Calculated properties

Formula; Space group; Case; Functional; Remark; Result; lab value
Cu2SiSe3; Cc; -; the study of doping limits (r2SCAN+rVV10, against HSE06's band edges); -; "n-type doping limit below the conduction band minimum 0.87 eV; p-type doping limit above the VBM -0.58 eV; lower of the n-type and p-type doping limits -0.58 eV"; -
Na3Ca2BiO6; Fddd, no. 70; -; r2SCAN meta-GGA; -; "density 4.72 g/cm^3; energy above the convex hull of competing phases -31 meV per atom; cohesive energy E_c 4.34 eV atom⁻¹"; -
Zn11ZrMo12O48; C2, no. 5; -; r2SCANh; -; density 5.75 g/cm^3; -
CuGa5Se8; C2, no. 5; (100)-oriented surface; r2SCAN meta-GGA; -; surface energy per unit area 0.40 J m⁻²; -
Na2ZnPtO4; P2/m; -; HSE06 hybrid DFT; -; theoretical electronic band gap 2.68 eV; -
Sr2Mg12Pt7; P-6; (20-21) surface; r2SCAN meta-GGA; -; surface energy per unit area 1.05 J m⁻²; -
Pt3Tl2; P6_3/mmc, no. 194; -; r2SCAN meta-GGA; -; theoretical electronic band gap 0.00 eV; band gap 0 eV (a metal, no gap)
Zn2SiSe4; I-42m; -; r2SCAN meta-GGA; -; "elastic shear modulus 25 GPa; tensile modulus 62 GPa"; -
orthorhombic perovskite calcium manganese oxide; -; (100)-oriented surface; r2SCAN+U; with the H2O split; H2O adsorption energy at a metal or metalloid cation site -2.01 eV; -
KCrF3; C2/m; -; a search for hops corrected in HSE06 (with a learned potential, which alone relaxed some or all structures); -; F vacancy migration barrier along the lowest-energy path (HSE06) 0.419 eV; -
LaCu2In; Fm-3m, no. 225; -; r2SCAN meta-GGA; -; "elastic shear modulus 24 GPa; tensile modulus 66 GPa"; -
Ni5(TeO3)4Br2; C2/c, no. 15; -; r2SCAN+U+rVV10; -; "density 5.48 g/cm^3; energy above the convex hull of competing phases 5 meV per atom"; -
HfMoO4; P2_1/c, no. 14; -; HSE06 hybrid DFT; -; theoretical electronic band gap 0.00 eV; -
HfTa2Te6; C2/m, no. 12; -; r2SCAN+D4; -; formation energy -0.58 eV atom⁻¹; -
Mn2Pt5Ga; Pbam, no. 55; point defect V_Mn^0; r2SCAN meta-GGA; -; total magnetic moment difference (cell with one vacancy minus perfect cell) 4.64 Bohr magnetons; -
hexagonal perovskite Ba5Ta4O15; -; -; DFT-LDA; -; "density 8.34 g/cm^3; energy above the convex hull of competing phases -48 meV per atom"; -
KBi5Nb4O18; Cm; -; HSE06 hybrid DFT; -; theoretical electronic band gap 4.06 eV; -
SrNdCuS3; Pnma, no. 62; -; r2SCAN meta-GGA; -; "density 4.71 g/cm^3; energy above the convex hull of competing phases -22 meV per atom"; -
CaNiSi; P21/c; (100) surface; the study of adsorption in BEEF-vdW (on RPBE's structures); -; "Bayesian error estimate σ for the adsorption energy of oxygen (BEEF-vdW) 0.40 eV; Bayesian error estimate σ for the adsorption energy of carbon (BEEF-vdW) 0.10 eV; BEEF-vdW ensemble uncertainty in the adsorption energy difference between C and O 0.47 eV"; -
Cu7Au5; P4/mmm, no. 123; (113)-oriented surface; r2SCAN meta-GGA; -; surface energy per unit area 1.17 J m⁻²; -
Ti5Os; Cmmm; -; r2SCAN meta-GGA; -; formation energy -0.27 eV atom⁻¹; -
Ba2ZnSe3; Pnma, no. 62; -; HSE06 hybrid DFT; -; "theoretical smallest direct gap 2.62 eV; theoretical SOC-corrected band gap 2.48 eV"; -
sodium metagermanate; Cmc2_1, no. 36; -; r2SCAN meta-GGA; -; "self-trapped hole level depth 1.98 eV; self-trapping energy of the hole polaron 0.81 eV"; -
PtICl; P-1, no. 2; -; r2SCAN+rVV10; -; average volume per atom 28.6 Å3/atom; -